Simulation summary

Task: estimate the MACE-MPA-0+D3(BJ) (machine-learned potential) result for HfSeH<sub>2</sub> (R-3m, #166) ((0001) in-plane biaxial strain of -2%) (remark: without LO-TO splitting).
Answer: highest-frequency Γ mode without LO–TO splitting 1406 cm^-1

Task: estimate the MACE-MPA-0 (machine-learned potential) result for Ti3AgN2 (P63/mmc) (remark: without LO-TO splitting).
Answer: highest-frequency Γ mode without LO–TO splitting 534 cm^-1

Q: What does PET-OMat-S (machine-learned potential) give for PdNiSi4 (R-3m) (remark: doubtful: it relaxed to a cell whose proportions differ from the given one's by over 8%; without LO-TO splitting)?
A: The highest-frequency Γ mode without LO–TO splitting is 336 cm^-1.

Task: estimate the SevenNet-0 (machine-learned potential) result for Cu<sub>5</sub>Ge (R32, #155) ((0001) in-plane biaxial strain of +1.6%) (remark: without LO-TO splitting).
Answer: highest-frequency Γ mode without LO–TO splitting 230 cm^-1

Task: estimate the HSE06 result for Ag<sub>2</sub>B (P6<sub>3</sub>/mmc, #194) (remark: without LO-TO splitting).
Answer: highest-frequency Γ mode without LO–TO splitting 430 cm^-1

Q: What does r2SCAN give for Na<sub>2</sub>In<sub>2</sub>S<sub>3</sub>Se (C2, #5) (same cell size and shape as Ag<sub>2</sub>In<sub>2</sub>S<sub>3</sub>Se) (remark: without LO-TO splitting)?
A: The highest-frequency Γ mode without LO–TO splitting is 351 cm^-1.

Task: estimate the HSE06 result for HfRh<sub>2</sub>Zn (I4/mmm, #139) (same cell size and shape as TaRh<sub>2</sub>Zn) (remark: without LO-TO splitting).
Answer: highest-frequency Γ mode without LO–TO splitting 220 cm^-1

Q: What does r2SCAN give for RbPbSbCl<sub>6</sub> (P312, #149) (at 0.5 gigapascals) (remark: without LO-TO splitting)?
A: The highest-frequency Γ mode without LO–TO splitting is 246 cm^-1.

Task: estimate the SevenNet-0+D3(BJ) (machine-learned potential) result for Cd2SeTe (I-42d) (at 1 GPa) (remark: without LO-TO splitting).
Answer: highest-frequency Γ mode without LO–TO splitting 184 cm^-1

Q: What does r2SCAN give for Mg<sub>4</sub>SnS<sub>4</sub>Te (R3m, #160) (remark: without LO-TO splitting)?
A: The highest-frequency Γ mode without LO–TO splitting is 356 cm^-1.

Task: estimate the PBEsol+D4 result for RbIBr<sub>2</sub> (R-3m, #166) (remark: without LO-TO splitting).
Answer: highest-frequency Γ mode without LO–TO splitting 171 cm^-1

Q: What does HISS give for Au<sub>2</sub>AgAl (P4/mmm, #123) (remark: without LO-TO splitting)?
A: The highest-frequency Γ mode without LO–TO splitting is 244 cm^-1.

Task: estimate the SOGGA result for Ca<sub>3</sub>AlO (Pm-3m, #221) ([110] axis strained uniaxially by +0.5%) (remark: doubtful: the k-mesh, or the interpolation on it, may be too coarse; without LO-TO splitting).
Answer: highest-frequency Γ mode without LO–TO splitting 287 cm^-1

Q: What does PBEsol give for Au<sub>3</sub>VSSe<sub>3</sub> (R3m, #160) (remark: without LO-TO splitting)?
A: The highest-frequency Γ mode without LO–TO splitting is 367 cm^-1.

Task: estimate the HSE06 result for TaNS (C2/m, #12) (remark: without LO-TO splitting).
Answer: highest-frequency Γ mode without LO–TO splitting 882 cm^-1

Q: What does AM05 give for cubic BAs (at 6 gigapascals) (remark: without LO-TO splitting)?
A: The highest-frequency Γ mode without LO–TO splitting is 722 cm^-1.
Experiment gives BAs (zinc blende, F-43m) at ambient pressure a highest zone-centre phonon of 697.7 cm⁻¹ (single crystal, Raman spectroscopy).

Task: estimate the rVV10 result for TiSnS2Se2 (P-3m1) (on the lattice of TiPtS2Se2) (remark: without LO-TO splitting).
Answer: highest-frequency Γ mode without LO–TO splitting 315 cm^-1

Q: What does r2SCAN give for NaLa<sub>2</sub>InTe<sub>4</sub> (P2/m, #10) (remark: without LO-TO splitting)?
A: The highest-frequency Γ mode without LO–TO splitting is 146 cm^-1.

Q: What does PBEsol give for Na<sub>2</sub>Li<sub>2</sub>SrP<sub>2</sub> (R-3m, #166) (remark: without LO-TO splitting)?
A: The highest-frequency Γ mode without LO–TO splitting is 384 cm^-1.

Q: What does r2SCAN give for Rh<sub>2</sub>AuAl (P4/mmm, #123) (remark: without LO-TO splitting)?
A: The highest-frequency Γ mode without LO–TO splitting is 248 cm^-1.

Task: estimate the MACE-MPA-0+D3(BJ) (machine-learned potential) result for In3Ga2P3As2 (Imm2) (remark: without LO-TO splitting).
Answer: highest-frequency Γ mode without LO–TO splitting 342 cm^-1

Q: What does HSE06 give for LuCuS<sub>2</sub> (P3m1, #156) (remark: without LO-TO splitting)?
A: The highest-frequency Γ mode without LO–TO splitting is 338 cm^-1.

Task: estimate the Stillinger-Weber (force field) result for ordered Zn<sub>0.25</sub>Cd<sub>0.75</sub>Te (R3m, #160) (remark: without LO-TO splitting).
Answer: highest-frequency Γ mode without LO–TO splitting 261 cm^-1

Task: estimate the r²SCAN+rVV10 result for NaSnCl3 (Cmc21) (on the lattice of NaSnBr3) (remark: without LO-TO splitting).
Answer: highest-frequency Γ mode without LO–TO splitting 244 cm^-1

Q: What does GAM give for In<sub>3</sub>Al<sub>2</sub>P<sub>2</sub>Sb<sub>3</sub> (R3m, #160) ((0001) in-plane biaxial strain of -1.5%) (remark: without LO-TO splitting)?
A: The highest-frequency Γ mode without LO–TO splitting is 403 cm^-1.

Q: What does PET-MAD-S 1.6 (machine-learned potential) give for Ti3Cu (I4/mmm) (remark: without LO-TO splitting)?
A: The highest-frequency Γ mode without LO–TO splitting is 282 cm^-1.

Q: What does HSE06 give for Mg2CdHgZn2Te6 (P2) (-2.4% biaxial strain in the (001) plane) (remark: without LO-TO splitting)?
A: The highest-frequency Γ mode without LO–TO splitting is 282 cm^-1.

Q: What does PBEsol+D3 give for Mg2Hg2S3Se (P3m1) (remark: without LO-TO splitting)?
A: The highest-frequency Γ mode without LO–TO splitting is 375 cm^-1.

Task: estimate the PET-OMat-S+D3(BJ) (machine-learned potential) result for GaSbSSe<sub>3</sub> (P1, #1) (remark: without LO-TO splitting).
Answer: highest-frequency Γ mode without LO–TO splitting 339 cm^-1

Task: estimate the MACE-MPA-0 (machine-learned potential) result for YAlOSe<sub>2</sub> (P4/nmm, #129) (remark: without LO-TO splitting).
Answer: highest-frequency Γ mode without LO–TO splitting 503 cm^-1

Task: estimate the r2SCAN result for AlBAs2 (R3m) (-2% uniaxial strain along [1-100]) (remark: without LO-TO splitting).
Answer: highest-frequency Γ mode without LO–TO splitting 640 cm^-1

Task: estimate the PBEsol result for SrCuBi (P6<sub>3</sub>/mmc, #194) (remark: without LO-TO splitting).
Answer: highest-frequency Γ mode without LO–TO splitting 163 cm^-1